Simulation summary

AlBP2 (space group P-4m2, #115) / r2SCAN meta-GGA / direction-averaged hole mass m_h (harmonic mean): 0.318 mₑ
ordered Ga0.5Sc0.25In0.25N (space group R-3m, #166) / DFT (PBEsol) / direction-averaged hole mass m_h (harmonic mean): 0.703 mₑ
ordered Ge0.25Si0.75 (space group P3m1, #156), -1.5% uniaxial strain along [0001] / r2SCAN meta-GGA / direction-averaged hole mass m_h (harmonic mean): 0.215 mₑ / E_strain: 3.148 meV per atom / uniaxial stress (tension positive): -3.226 GPa
Li2CN2 (space group I4/mmm, #139) / DFT (PBEsol) / direction-averaged hole mass m_h (harmonic mean): 1.108 mₑ / arithmetic mean of the Voigt and Reuss shear moduli: 15.35 GPa / E_VRH: 41.91 GPa / elastic tensor component C11: 63.27 GPa / elastic tensor component C12: 31.59 GPa
ordered Cd0.5Zn0.5S0.5Se0.5 (space group R3m, #160) / DFT-LDA / direction-averaged hole mass m_h (harmonic mean): 0.217 mₑ
ordered In0.5Al0.5N (space group R3m, #160), -1.5% biaxial strain in the (0001) plane / DFT (PBEsol) / direction-averaged hole mass m_h (harmonic mean): 0.342 mₑ / arithmetic mean of the Voigt and Reuss shear moduli: 75.27 GPa / E_VRH: 197.6 GPa / elastic tensor component C11: 296.2 GPa / elastic tensor component C12: 117.5 GPa
rhombohedral TiBaO3, -3% uniaxial strain along [0001] / r2SCAN meta-GGA / direction-averaged hole mass m_h (harmonic mean): 1.198 mₑ
zinc-blende ZnSe (space group F-43m), +1.5% biaxial strain in the (001) plane, other dimensions held / DFT (PBE) / direction-averaged hole mass m_h (harmonic mean): 0.208 mₑ / E_strain: 3.376 meV per atom / avg. in-plane stress (+ = tension): 1.789 GPa; vs observed: unstrained ZnSe (zincblende, F-43m): hole mass = 0.6 m_e (300 K)
ZrSiC2 (space group P3m1) / DFT-LDA / direction-averaged hole mass m_h (harmonic mean): 0.356 mₑ
hexagonal La2O2S / LDA (VWN) / direction-averaged hole mass m_h (harmonic mean): 1.514 mₑ
ZnSiN2 (space group R-3m, #166), -1.6% biaxial strain in the (0001) plane / DFT (PBEsol) / direction-averaged hole mass m_h (harmonic mean): 0.658 mₑ / arithmetic mean of the Voigt and Reuss shear moduli: 138.4 GPa / E_VRH: 356.7 GPa / elastic tensor component C11: 615.6 GPa / elastic tensor component C12: 153.6 GPa
defect chalcopyrite Ga2CdS4 (space group I-4, #82), at 1.5 GPa / DFT-LDA / direction-averaged hole mass m_h (harmonic mean): 0.392 mₑ; vs observed: Ga2CdS4 (I-4) at ambient pressure: hole mass = 0.59 m_e (single crystal, 10 K, analysis of measured exciton spectra)
BInN2 (space group I-42d, #122) / DFT (PBEsol) (remark: doubtful) / direction-averaged hole mass m_h (harmonic mean): 0.876 mₑ
Al2InP2As (space group I-4m2, #119) / mBJ / direction-averaged hole mass m_h (harmonic mean): 0.344 mₑ
HgF2 (space group Fm-3m, #225) / PBEsol+D3(BJ) / direction-averaged hole mass m_h (harmonic mean): 2.333 mₑ
rock-salt SrSe, -0.8% uniaxial strain along [110] / DFT (PBEsol) / direction-averaged hole mass m_h (harmonic mean): 0.403 mₑ / arithmetic mean of the Voigt and Reuss shear moduli: 29.47 GPa / E_VRH: 72.91 GPa / E_strain: 0.404 meV per atom / uniaxial stress (tension positive): -0.507 GPa
matlockite-type BaFI / rev-vdW-DF2 (remark: doubtful) / direction-averaged hole mass m_h (harmonic mean): 0.942 mₑ
ordered Sc0.5Ga0.5N (space group R-3m, #166), on the lattice of ScInN2 / r2SCAN+rVV10 / direction-averaged hole mass m_h (harmonic mean): 0.608 mₑ
Nowotny–Juza ZnLiP, at 12 GPa / r2SCAN meta-GGA / direction-averaged hole mass m_h (harmonic mean): 0.243 mₑ
wurtzite CdS (space group P63mc, #186), at 1.5 GPa / DFT (PBEsol) / direction-averaged hole mass m_h (harmonic mean): 0.322 mₑ / arithmetic mean of the Voigt and Reuss shear moduli: 16.13 GPa / E_VRH: 44.86 GPa / elastic tensor component C11: 91.03 GPa / elastic tensor component C12: 60.40 GPa; vs observed: CdS (P63mc) at ambient pressure: shear modulus = 15 GPa, Young's modulus = 45 GPa; CdS (greenockite, P63mc) at ambient pressure: C11 = 86.5 GPa (single crystal, 298 K); CdS (hexagonal, P63mc) at ambient pressure: C12 = 53.21 GPa (single crystal, 298 K); CdS (wurtzite, P63mc) at ambient pressure: hole mass = 0.8 m_e
Mg2ZnO3 (space group I4/mmm), +0.75% biaxial strain in the (001) plane / PBE+D3(BJ) / direction-averaged hole mass m_h (harmonic mean): 0.867 mₑ / E_strain: 0.892 meV per atom / avg. in-plane stress (+ = tension): 2.211 GPa
ordered AlAs0.75Sb0.25 (space group P3m1, #156) / DFT-LDA / direction-averaged hole mass m_h (harmonic mean): 0.252 mₑ
fluorite CaF2, -1% biaxial strain in the (001) plane / PBE+D3(BJ) / direction-averaged hole mass m_h (harmonic mean): 1.942 mₑ / E_strain: 1.921 meV per atom / avg. in-plane stress (+ = tension): -1.840 GPa
sylvite (KCl) / DFT (PBEsol) / direction-averaged hole mass m_h (harmonic mean): 1.585 mₑ / arithmetic mean of the Voigt and Reuss shear moduli: 9.98 GPa / E_VRH: 25.40 GPa / elastic tensor component C11: 43.60 GPa / elastic tensor component C12: 6.12 GPa; vs observed: shear modulus = 10.5 GPa (treated as isotropic solid), Young's modulus = 24 GPa (single crystal, 298 K, forged), C11 = 40.78 GPa, C12 = 6.9 GPa (cubic, single crystal, 298 K, adiabatic)
AlBAs2 (space group P-4m2, #115), +2% biaxial strain in the (001) plane / DFT (PBEsol) / direction-averaged hole mass m_h (harmonic mean): 0.214 mₑ / arithmetic mean of the Voigt and Reuss shear moduli: 60.22 GPa / E_VRH: 146.5 GPa / elastic tensor component C11: 165.8 GPa / elastic tensor component C12: 23.89 GPa
Cs2AgSbCl6 double perovskite (space group Fm-3m), +1.2% biaxial strain in the (111) plane / GLLB-SC / direction-averaged hole mass m_h (harmonic mean): 0.472 mₑ
calcite-type ScBO3 (space group R-3c) / DFT (PBEsol) / direction-averaged hole mass m_h (harmonic mean): 1.621 mₑ / arithmetic mean of the Voigt and Reuss shear moduli: 80.70 GPa / E_VRH: 209.4 GPa / elastic tensor component C11: 339.3 GPa / elastic tensor component C12: 136.8 GPa
CaCAs2 (space group R-3m) / DFT (PBEsol) / direction-averaged hole mass m_h (harmonic mean): 0.169 mₑ / elastic tensor component C11: 31.26 GPa / elastic tensor component C12: 24.85 GPa / elastic tensor component C13: 26.97 GPa / elastic tensor component C33: 61.13 GPa
Sr4Cl7F (space group P-43m, #215) / DFT-LDA (remark: doubtful) / direction-averaged hole mass m_h (harmonic mean): 1.115 mₑ
rock-salt BaTe (space group Fm-3m, #225), +1% biaxial strain in the (110) plane / mBJ / direction-averaged hole mass m_h (harmonic mean): 0.484 mₑ
NaI (space group Fm-3m), at 2 GPa / r2SCAN meta-GGA / direction-averaged hole mass m_h (harmonic mean): 0.748 mₑ
BiTlS2 (space group R-3m, #166) / revPBE / direction-averaged hole mass m_h (harmonic mean): 0.155 mₑ